First-principles data

1. In3BAs4 (space group R3m): DFT (PBE) volume 26.0 Å³/atom
2. trigonal In<sub>2</sub>AlNP<sub>2</sub> (space group P3m1, trigonal): DFT (PBE) volume 21.1 Å³/atom
3. orthorhombic Nb<sub>2</sub>O<sub>5</sub> (space group Pmmn, orthorhombic), +0.75% (010) biaxial strain: SevenNet-0+D3(BJ) (machine-learned potential) volume 14.6 Å³/atom; vs expt.: unstrained Nb2O5 (C2/c): volume 11.91 Å³/atom (diffraction)
4. TiTaSi4 (space group Amm2): DFT (PBEsol) volume 14.3 Å³/atom
5. monoclinic TiRe<sub>7</sub> (space group P2/m, monoclinic): DFT (PBE) volume 15.1 Å³/atom
6. Gd5Pd2In4 (space group Pbam): PBE+U volume 25.4 Å³/atom
7. ZrSi2O6 (space group C222), -4.5% biaxial strain in the (100) plane: DFT (PBEsol) volume 16.4 Å³/atom
8. cubic ReNiGe (space group F-43m, cubic): DFT (PBEsol) volume 14.5 Å³/atom